Computed values

Q: What does DFT (PBE) give for Pb3C2Ge [P3m1, #156] (+1.5% biaxial strain in the (0001) plane)?
A: The electronic density of states near the Fermi level (within about 0.2 eV) is 0.240 states/eV per atom, the strain energy per atom is 2.959 meV atom⁻¹ and the average in-plane stress (tensile positive) is 1.517 GPa.

Task: estimate the DFT (PBEsol) result for Th2InH4 [I4/mcm] (on the lattice of Th2AlH4).
Answer: electronic density of states near the Fermi level (within about 0.4 eV) 0.275 states/eV per atom, Hill shear modulus 71.90 GPa, VRH Young's modulus 180.5 GPa, C11 210.9 GPa, C12 80.93 GPa and C13 71.41 GPa

Task: estimate the MACE-MPA-0 (machine-learned potential) result for nantokite (copper monochloride) (+2% uniaxial strain along [001]) (remark: without LO-TO splitting).
Answer: highest optical phonon frequency at Γ 146 cm⁻¹
Experimentally, unstrained CuCl (F-43m) has a highest zone-centre phonon of 166 cm⁻¹ (4.2 K, inelastic neutron scattering).

Q: What does SevenNet-0 (machine-learned potential) give for HfSnSi2O8 [I-4, #82]?
A: The E_f is -2.60 eV per atom.

Q: What does SevenNet-l3i5 (machine-learned potential) give for Sr2HfRuO6 [I4/m] (+2.4% uniaxial strain along [100])?
A: The strain energy per atom is 3.863 meV atom⁻¹ and the tension-positive uniaxial stress is 3.945 GPa.

Q: What does DFT-LDA give for SiAs2CSe5 [P3m1, #156]?
A: The E_f is 0.44 eV per atom.

Task: estimate the WC result for copper monobromide [P6_3mc, #186] (remark: doubtful: it includes the strain energy of another functional's geometry).
Answer: structural energy difference relative to the Pa-3 form -29.48 meV atom⁻¹

Task: estimate the DFT (PBEsol) result for KAlSTe [Pmm2] (at 4.5 GPa).
Answer: electronic density of states near the Fermi level (within about 0.2 eV) 0.037 states/eV per atom

Task: estimate the DFT (PBEsol) result for ScBi2FeO6 [R3] (+1% biaxial strain in the (0001) plane) (remark: not the ground state).
Answer: maximum local spin moment 3.686 μB, strain energy per atom 2.333 meV atom⁻¹ and average in-plane stress (tensile positive) 2.825 GPa

Q: What does DFT (PBEsol) give for Ca2SnSb [Amm2, #38]?
A: The density is 4.604 g cm⁻³, the mean nearest-neighbor separation is 3.098 angstrom, the a is 4.222 angstrom, the b-axis length is 4.703 angstrom, the length of lattice vector c is 11.65 angstrom and the ⟨d_NN⟩ (Sn site, 9-fold coordination) is 3.229 angstrom.

Task: estimate the DFT (PBEsol) result for KGeI3 [Pm-3m].
Answer: Hill shear modulus 11.35 GPa, VRH Young's modulus 28.86 GPa, C11 50.05 GPa, C12 6.57 GPa and C44 7.11 GPa

Task: estimate the DFT (PBE) result for SnGe7Si4 [Cm].
Answer: cell volume per atom 23.6 Å³/atom

Q: What does DFT (PBE) give for HfSn3O8 [P2/m, #10] (-1.2% biaxial strain in the (001) plane)?
A: The directional harmonic mean hole mass ⟨1/m_h*⟩⁻¹ is 1.827 mₑ, the strain energy per atom is 2.826 meV atom⁻¹ and the average in-plane stress (tensile positive) is -2.989 GPa.

Task: estimate the SevenNet-l3i5 (machine-learned potential) result for ordered ZnSe0.75Te0.25 [P3m1, #156].
Answer: C44 16.04 GPa, Poisson's ratio (Voigt–Reuss–Hill average) 0.340, speed of sound (longitudinal, polycrystalline) 3.846 km s⁻¹, aggregate shear-wave velocity V_S 1.892 km s⁻¹ and Debye temperature from elastic constants 215.7 K

Task: estimate the AM05 result for rock-salt SnTe [Fm-3m].
Answer: speed of sound (longitudinal, polycrystalline) 3.613 km s⁻¹, aggregate shear-wave velocity V_S 2.153 km s⁻¹ and Debye temperature from elastic constants 225.3 K
In experiments on it, the longitudinal speed of sound is 3.23 km/s (298 K), the transverse speed of sound is 1838 m/s and the Debye temperature is 170.5 K (NaCl type, 4.5e+20 carriers per cm³, from elastic constants).

Q: What does MACE-MPA-0 (machine-learned potential) give for Ta2Nb2C3Si [R3m, #160] (remark: without LO-TO splitting)?
A: The highest optical phonon frequency at Γ is 612 cm⁻¹.

Q: What does DFT (r2SCAN) give for Zr2TiGeO8 [Cm, #8] (remark: doubtful)?
A: The directional harmonic mean hole mass ⟨1/m_h*⟩⁻¹ is 3.152 mₑ.

Q: What does DFT (PBEsol) give for In3Ga3P4As2 [Cm, #8] (remark: doubtful: it includes the strain energy of another functional's geometry)?
A: The E_f is -0.24 eV per atom.

Q: What does DFT (PBEsol) give for Ba2TiTaO6 [P4/mmm, #123] (-2% biaxial strain in the (110) plane)?
A: The a is 5.696 angstrom, the length of lattice vector c is 3.964 angstrom, the density is 7.745 g cm⁻³, the mean nearest-neighbor separation is 2.153 angstrom, the smallest first-neighbour distance of oxygen is 1.977 angstrom and the maximum first-shell bond length around oxygen is 2.068 angstrom.

Q: What does DFT (PBE) give for ordered Mg0.5Zn0.5Se [P3m1, #156] (+0.5% uniaxial strain along [1-100])?
A: The a is 4.160 angstrom, the length of lattice vector c is 6.779 angstrom, the density is 4.061 g cm⁻³, the mean nearest-neighbor separation is 2.513 angstrom, the smallest first-neighbour distance of selenium is 2.486 angstrom and the maximum first-shell bond length around selenium is 2.609 angstrom.

Task: estimate the DFT (PBE) result for NiAuSn6Bi2 [C2, #5] (-2.25% biaxial strain in the (010) plane).
Answer: electronic density of states near the Fermi level (within about 0.2 eV) 0.444 states/eV per atom

Q: What does hybrid DFT (HSE06) give for ordered Cd0.5Hg0.5Te [P3m1, #156]?
A: The theoretical band gap is 0.47 eV.

Q: What does DFT (PBE) give for YRe2SiC [Cmcm] (-1% biaxial strain in the (001) plane)?
A: The cell volume per atom is 15.5 Å³/atom.

Task: estimate the PBE+D3(BJ) result for LuCuF2Cl2 [P4mm, #99].
Answer: a 3.663 angstrom, length of lattice vector c 7.794 angstrom, density 5.515 g cm⁻³ and mean nearest-neighbor separation 2.302 angstrom